Computed values

formula  space group  system  method  remark  result  measured
tetragonal IrTi  -  -2.4% [001] uniaxial strain, lateral dimensions fixed  HSE12s+SOC  doubtful  E(ε) − E(0) 11.08 meV/atom  -
trigonal Ga3SSe2  P3m1  -  DFT (LDA)  -  CBM effective mass 0.14 m0  -
Al4SSe5  C2/m  -  PET-OMAD-S (machine-learned potential)  -  Voigt–Reuss–Hill shear modulus 33.38 GPa; VRH Young's modulus 83.18 GPa; Poisson's ratio from the Hill-averaged bulk and shear moduli 0.246; longitudinal sound velocity vl (polycrystalline) 4.756 km s⁻¹; isotropic aggregate VS 2.761 km s⁻¹; θD^el 334.5 K  -
fcc Ar  Fm-3m  -  HSE06+D3  -  CBM effective mass 0.61 m0  electron mass = 0.45 m_e (solid, from Wannier series of methyl iodide impurity, impurity absorption spectra)
LuCo2Ni  P4/mmm  -  PBEsol+SOC  -  density of electronic states g(E) within roughly 0.2 eV on either side of the Fermi level 1.126 states/eV per atom; highest spin moment of any atom 1.263 μ_B; maximum absolute m_orb over all atomic sites 0.092 μ_B  -
Al3InS4F4  P3m1  -  HSEsol  -  theoretical band gap 4.53 eV  -
tetragonal CrO4Sc  I41/amd  initialized in the I41/amd phase  DFT-r2SCAN  -  theoretical band gap 0.00 eV  -
α-Al  -  -  WC  -  longitudinal sound velocity vl (polycrystalline) 6.632 km s⁻¹; isotropic aggregate VS 3.309 km s⁻¹; θD^el 435.3 K  longitudinal speed of sound = 6.42 km/s (298 K), transverse speed of sound = 3.04 km/s (298 K), Debye temperature = 428 K (compiled low-temperature limit)
cubic Co2FeZn  Fm-3m  -  vdW-DF2  doubtful: it includes the strain energy of another functional's geometry  heat of formation -0.01 eV/atom  -
triclinic C5H9NO3S  P1  pressurized to 1.5 GPa  r²SCAN+D3(BJ)  -  volume change -7.465 %  -
Ruddlesden–Popper O7Sr3V2  -  -  DFT (LDA)  -  theoretical band gap 0.00 eV  -
orthorhombic Ba4Co  Fdd2  -  DFT-PBEsol  -  theoretical band gap 0.00 eV  -
rhombohedral Mn2MoN  R3m  -  HISS  -  magnetization M 1.39 Bohr magnetons per atom  -
hexagonal BiK2Na  P63/mmc  -  BEEF-vdW  -  bulk elastic modulus 12 GPa  -
orthorhombic ordered Mg0.75Cd0.25F2  Cmmm  -1.5% biaxial strain parallel to (100)  DFT-PBEsol  -  static k value 6.1  -
MgZnSSe  P63mc  -  WC  -  mean atomic volume 22.5 Å3/atom  -